DFT results

| Formula | Symmetry | Case | Functional | Remark | Result | measured |
|---|---|---|---|---|---|---|
| TiSiC2 | P3m1 | - | DFT-LDA | - | directionally averaged hole effective mass (harmonic mean) 1.528 m_0 | - |
| AgAlTe2 | I-42d | -0.8% biaxial strain in the (001) plane | DFT (PBE) | - | calculated energy band gap 1.06 eV | unstrained AgAlTe2 (I-42d): band gap = 2.27 eV (300 K, room-temperature measurement quoted from Tell et al.) |
| gadolinium manganese aluminum arsenide GdMn₂AlAs | I4mm | - | DFT (PBEsol) | - | mean atomic volume 16.4 Å³ per atom | - |
| SnSiO4 | Cmmm | +1.5% biaxial strain in the (001) plane, other dimensions held | DFT (PBEsol) | - | strain-induced change in total energy 6.418 meV per atom; average in-plane stress (σxx + σyy)/2 (tensile > 0) 7.153 GPa | - |
| Ba2MgFe4Sn4 | Cmcm | - | DFT (PBE) | - | largest on-site spin moment 2.440 Bohr magnetons | - |
| Co-Pt-Cu compound Co₃Pt₂Cu₃ | P4mm | - | DFT-LDA | - | calculated energy band gap 0.00 eV | - |
| InB₄P₅ | R3m | - | PET-OMat-S (machine-learned potential) | doubtful: it includes the strain energy of another functional's geometry | heat of formation -0.20 eV per atom | - |
| K2Na2OI2 | I4/mmm | +3.6% biaxial strain in the (001) plane | DFT (PBEsol) | - | average in-plane stress (σxx + σyy)/2 (tensile > 0) 0.908 GPa | - |
| ordered Sn₁.₅Ge₁.₅N₄ | R3̄m | - | GLLB-SC | - | calculated energy band gap 1.90 eV | - |
| tungsten tantalum telluride WTaTe₄ | P3̄m1 | - | r2SCAN meta-GGA | - | DOS within ~0.4 eV of EF 0.396 states/eV per atom | - |
| tantalum niobium nitride TaNb₂N₃ | Cmmm | - | DFT (PBE) | - | calculated energy band gap 0.00 eV | - |
| gallium chromium oxide Ga₂CrO₅ | Cmcm | - | PBE+U | - | heat of formation -2.11 eV per atom | - |